First-principles data

formula, space group, system, theory, remark, result, expt.
Pr2Pt3, Cmce, (001) surface, DFT-r2SCAN, -, surface formation energy 1.27 J/m², -
titanium vanadium telluride Ti₂VTe₄, C2/m, "(100)-oriented surface, slab: large", DFT-r2SCAN, -, H adsorption energy (r2SCAN) 0.09 eV, -
LiBiO₃ (lithium bismuthate), Pccn, start: r²SCAN, GW (G0W0@r2SCAN), -, calculated band-gap energy 1.70 eV, optical gap 1.7 eV (diffuse reflectance)
intermetallic Gd₂Co₂Hg, Cmmm, -, DFT-r2SCAN, -, theoretical density 10.03 g/cm³; E_hull (compound itself excluded from the hull) 14 meV/atom; E_coh 3.85 eV per atom; DOS at the Fermi level 0.69 per eV per atom, -
intermetallic La₁₂Ni₂₃Rh₃₆Cu, P6̄m2, -, DFT-r2SCAN, -, formation energy -0.36 eV per atom, -
CaFe₂O₄ (calcium ferrite), Pnma, -, r2SCAN+U+rVV10, -, B_0 183 GPa, bulk modulus 181 GPa (synchrotron powder diffraction in a diamond anvil cell)
copper cobalt oxide Cu₂CoO₃, Pmmn, -, r2SCAN+U, -, net spin moment 0.00 μ_B/atom, -
(001) intermetallic Ba₂InBi₃ surface, Pnma, -, DFT-r2SCAN, -, surface formation energy 0.34 J/m², -
MnCr2O4, Fd-3m, (100) surface, the study of adsorption in HSE06+D4 (starting from r2SCAN's structures), -, E_ads of H₂O (HSE06+D4) -0.62 eV, -
Bi7In8GaO24, P1, -, r2SCANh, -, V/N 13.8 A^3/atom, -
intermetallic Sr₃Ag₄Ga₄, Immm, "neutral strontium vacancy (V_Sr), Sr-rich limit", DFT-r2SCAN, -, E_f 2.80 eV, -
Cd1 Mg28 O32 Sr1 Zn2, I4/mmm, -, r2SCANh, -, formation energy -2.79 eV per atom, -
(110) intermetallic Rh₂ZnGa surface, P4/mmm, -, DFT-r2SCAN, -, surface formation energy 1.85 J/m², -
ErAsO4, I41/amd, (100) surface, DFT-r2SCAN, 4f levels left out, E_vac − E_VBM 7.83 eV, -
Fe2Zn3, I4/mmm, (001) surface, DFT-r2SCAN, -, surface formation energy 1.10 J/m², -
antiperovskite Sc3InN, Pm-3m, (111) surface, DFT-r2SCAN, -, surface formation energy 1.80 J/m², -